{"formula": "ordered Ge0.5Si2.5N4", "sg": "#82", "case": "Bi at the Si position (Bi_Si) (site 2 of 2), 1/20 substitution", "xc": "HSE06@PBE", "calculated largest gap near E_F [eV]": 2.165, "calculated HOMO-LUMO gap [eV]": 1.149, "cell spin magnetic moment [μB]": 1, "highest spin moment of any atom [μB]": 0.132}
{"formula": "antifluorite Li2Se", "sg": "#225", "case": "I at the Se position (I_Se), 1/16 substitution", "xc": "PBE", "calculated largest gap near E_F [eV]": 2.722, "calculated HOMO-LUMO gap [eV]": 0.000}
{"formula": "Ga4ScAlAs6 (gallium scandium aluminum arsenide)", "sg": "#8", "case": "neutral missing As atom (v_As) (site 4 of 6), 36-atom simulation cell", "xc": "HSE06", "remark": "doubtful", "calculated largest gap near E_F [eV]": 0.387}
{"formula": "Al5GaN4P2", "sg": "#157", "xc": "PBEsol0", "calculated largest gap near E_F [eV]": 2.564, "calculated HOMO-LUMO gap [eV]": 2.564}
{"formula": "WMoP2Cl2", "sg": "#156", "xc": "PBE+D3(BJ)", "calculated largest gap near E_F [eV]": 0.475, "calculated HOMO-LUMO gap [eV]": 0.475}
{"formula": "Mg9Te8S", "sg": "#8", "case": "middle dopant pair", "xc": "HSE06@PBE", "calculated largest gap near E_F [eV]": 3.168, "calculated HOMO-LUMO gap [eV]": 3.168}
{"formula": "ordered Mg0.5Zn0.5O", "sg": "#156", "xc": "HSE06", "calculated largest gap near E_F [eV]": 3.171, "calculated HOMO-LUMO gap [eV]": 3.171, "expt.": "Mg0.5Zn0.5O (alloy): band gap = 4.5 eV (film, metastable solid solution)"}
{"formula": "SrPbTi2O6 (strontium lead titanium oxide)", "sg": "#25", "xc": "PBEsol0", "calculated largest gap near E_F [eV]": 4.080, "calculated HOMO-LUMO gap [eV]": 4.080, "expt.": "Pb0.5Sr0.5TiO3 (alloy): optical gap = 3.55 eV (film)"}
{"formula": "Hf2TiVO8 (hafnium titanium vanadium oxide)", "sg": "#6", "xc": "HSE06", "remark": "doubtful", "calculated largest gap near E_F [eV]": 2.769}
{"formula": "sapphire (Al2O3)", "case": "N at the O position (N_O), 1/24 substitution", "xc": "PBE+D3(BJ)", "calculated largest gap near E_F [eV]": 4.012, "calculated HOMO-LUMO gap [eV]": 1.224, "expt.": "undoped Al2O3 (α, R-3c): band gap = 8.7 eV (single crystal)"}
{"formula": "CdZn3O4", "sg": "P3m1", "case": "neutral Zn-on-Cd antisite, 32-atom cell", "xc": "PBE", "calculated largest gap near E_F [eV]": 0.348, "calculated HOMO-LUMO gap [eV]": 0.348, "expt.": "CdZn3O4 (alloy, P63mc): band gap = 2.46 eV (film, near-band-edge luminescence)"}
{"formula": "ordered Si1.5Ge1.5N4", "sg": "#6", "case": "neutral missing Si atom (v_Si) (site 2 of 3), 28-atom simulation cell", "xc": "PBE", "calculated largest gap near E_F [eV]": 2.083, "calculated HOMO-LUMO gap [eV]": 0.000}
{"formula": "Li4ZrO4 (lithium zirconium oxide)", "sg": "#63", "case": "N at the O position (N_O) (site 1 of 2), N doping level: 12.5%", "xc": "HSE06@PBE", "calculated largest gap near E_F [eV]": 2.539, "calculated HOMO-LUMO gap [eV]": 2.230, "cell spin magnetic moment [μB]": 1, "highest spin moment of any atom [μB]": 0.273}
{"formula": "aktashite (Cu6Hg3As4S12)", "case": "O at the S position (O_S) (site 4 of 4), 1/12 substitution", "xc": "PBEsol", "calculated largest gap near E_F [eV]": 0.281, "calculated HOMO-LUMO gap [eV]": 0.281}
{"formula": "Mg2GeHfO6", "sg": "#146", "case": "Bi at the Hf position (Bi_Hf), 1/4 substitution", "xc": "HSE06", "calculated largest gap near E_F [eV]": 2.622, "calculated HOMO-LUMO gap [eV]": 1.252, "cell spin magnetic moment [μB]": 1, "highest spin moment of any atom [μB]": 0.191}
{"formula": "ZnSiN2", "sg": "R3m", "xc": "r2SCAN+rVV10", "calculated largest gap near E_F [eV]": 1.050, "calculated HOMO-LUMO gap [eV]": 1.050}
{"formula": "HfZrTi2O8 (hafnium zirconium titanium oxide)", "sg": "#3", "case": "neutral missing O atom (v_O) (site 1 of 4), 24-atom simulation cell", "xc": "HSE06", "calculated largest gap near E_F [eV]": 3.296, "calculated HOMO-LUMO gap [eV]": 1.069}
{"formula": "ordered RbBr0.5I0.5", "sg": "#123", "case": "S at the I position (S_I), 1/8 substitution", "xc": "HSE03", "calculated largest gap near E_F [eV]": 2.921, "calculated HOMO-LUMO gap [eV]": 1.592, "cell spin magnetic moment [μB]": 1, "highest spin moment of any atom [μB]": 0.507}
{"formula": "wurtzstannite Ag2ZnSnS4", "case": "Sb at the S position (Sb_S) (site 1 of 3), 1/16 substitution", "xc": "HSE06+D3(BJ)-ATM", "calculated largest gap near E_F [eV]": 0.816, "calculated HOMO-LUMO gap [eV]": 0.816, "cell spin magnetic moment [μB]": 1, "highest spin moment of any atom [μB]": 0.203}
{"formula": "GeSi9", "sg": "P1", "xc": "optB88-vdW", "calculated largest gap near E_F [eV]": 0.617, "calculated HOMO-LUMO gap [eV]": 0.617}
{"formula": "TiSiC2", "sg": "#186", "xc": "PBE0", "calculated largest gap near E_F [eV]": 2.720, "calculated HOMO-LUMO gap [eV]": 2.720}
{"formula": "delafossite CuInO2", "sg": "R-3m", "xc": "mBJ", "calculated largest gap near E_F [eV]": 0.699, "calculated HOMO-LUMO gap [eV]": 0.699}
{"formula": "ordered Zr0.75Hf0.25O2", "sg": "#38", "case": "neutral Hf on the Zr site (Hf_Zr) (site 2 of 2), 24-atom simulation cell", "xc": "PBE0@PBE", "calculated largest gap near E_F [eV]": 6.930, "calculated HOMO-LUMO gap [eV]": 6.930}
{"formula": "Sn2ZrPtS4Se4", "case": "sheet", "xc": "HSE06", "calculated largest gap near E_F [eV]": 1.228, "calculated HOMO-LUMO gap [eV]": 1.228}